| formula | space group | system | functional | mean atomic volume [Å³ per atom] | experimental value |
|---|---|---|---|---|---|
| rhombohedral TaBGe₂ | R3m, no. 160 | - | DFT-PBEsol | 15 | - |
| rhombohedral ordered In₀.₅Al₀.₅As₀.₅Sb₀.₅ | R3m, no. 160 | - | PET-OMat-S (machine-learned potential) | 30 | - |
| orthorhombic Co₂IrSi₆ | Immm, no. 71 | - | PW91 | 14 | - |
| SrSnO3 | Cmcm | - | rigid-ion Morse (force field) | 13 | SrSnO3 (Pnma): volume = 13.13 Å³/atom (diffraction) |
| hexagonal CdTe | P6₄22, no. 181 | - | DFT-PBEsol | 30 | CdTe (F-43m): volume = 34.01 Å³/atom (diffraction) |
| orthorhombic ordered Mg₀.₅Hg₀.₅F₂ | Cmmm, no. 65 | - | DFT (LDA) | 13 | - |
| orthorhombic TiNbSe₄ | Pmn2₁, no. 31 | - | DFT-PBEsol | 21 | - |
| TaSSe | P3m1 | - | PBE+D3(BJ) | 20 | - |
| InGa5N6 | R3 | -0.8% biaxial strain in the (11-20) plane | GFN1-xTB (tight binding) | 13 | - |
| defect stannite ZnIn2Se4 | I-42m | - | MACE-MPA-0 (machine-learned potential) | 29 | ZnIn2Se4 (I-4): volume = 26.60 Å³/atom (diffraction) |
| rhombohedral ordered SnSe₀.₅Te₀.₅ | R-3m, no. 166 | - | PET-OMat-S (machine-learned potential) | 30 | - |
| tetragonal ZrSrB₄C₄ | P4/m, no. 83 | - | DFT-PBEsol | 10 | - |
| tetragonal SnZrSr₂O₆ | P4/mcc, no. 124 | - | DFT-PBE | 14 | - |
| tetragonal LiKTe | P4/nmm, no. 129 | -1.5% equibiaxial strain in (001) | r2SCAN+D3(BJ) | 29 | unstrained LiKTe (P4/nmm): volume = 30.12 Å³/atom (diffraction) |
| orthorhombic ordered Hf₀.₂₅Zr₀.₂₅Ti₀.₅O₂ | Cmm2, no. 35 | uniaxial strain ∥ [100]: +1% | DFT-PBEsol | 12 | - |
| monoclinic Fe₄Ca₅NO₁₃ | Pm, no. 6 | - | PBE+U | 12 | - |
| orthorhombic PbZrSr₂O₆ | Pmm2, no. 25 | - | SevenNet-0+D3(BJ) (machine-learned potential) | 15 | - |
| ZrTiO4 | P21/m | - | MACE-MPA-0 (machine-learned potential) | 11 | - |
| trigonal TiO₂ | P3₂21, no. 154 | uniaxial strain ∥ [1-100]: +0.8% | GFN1-xTB (tight binding) | 17 | unstrained TiO2 (P42/mnm): volume = 10.39 Å³/atom (300 K, diffraction) |
| Al2SiO5 | Pnnm | -0.75% biaxial strain in the (001) plane | MACE-MPA-0 (machine-learned potential) | 11 | unstrained Al2SiO5 (Pnnm): volume = 10.69 Å³/atom (diffraction) |
| TaSiC2 | P3m1 | - | PET-OMAD-S (machine-learned potential) | 12 | - |
| tetragonal Ti₂PbSrO₆ | P4/mmm, no. 123 | P = 12 GPa | PET-OMAD-S (machine-learned potential) | 11 | - |
| hexagonal SnTa₃ | P6₃/mmc, no. 194 | - | PET-OMAD-S (machine-learned potential) | 18 | SnTa3 (Pm-3n): volume = 18.36 Å³/atom (diffraction) |
| TaWSe2Te2 | P3m1 | -1.5% biaxial strain in the (0001) plane | PBE+D3(BJ) | 22 | - |
| rhombohedral AlGa₂ScO₆ | R3, no. 146 | - | SevenNet-l3i5 (machine-learned potential) | 10 | - |
| orthorhombic Au₂GeCO | Amm2, no. 38 | - | DFT-PBEsol | 14 | - |
| YAuSb2 | P4/nmm | - | MACE-MPA-0 (machine-learned potential) | 24 | - |
| rhombohedral BeGeAs₂ | R3m, no. 160 | - | DFT-PBE | 20 | - |
| hexagonal AlNbHfC | P-6m2, no. 187 | P-6m2 chemical order, 33% hetero-pairs | MACE-MPA-0 (machine-learned potential) | 16 | - |
| Si6C | R3m | -1.5% uniaxial strain along [11-20] | DFT-PBEsol | 17 | - |
| SrCdDySbO6 | F-43m | - | MACE-MPA-0 (machine-learned potential) | 14 | - |
| trigonal Bi₂SbTe₃ | P3m1, no. 156 | -1% equibiaxial strain in (0001) | PET-OMAD-S+D3(BJ) (machine-learned potential) | 31 | - |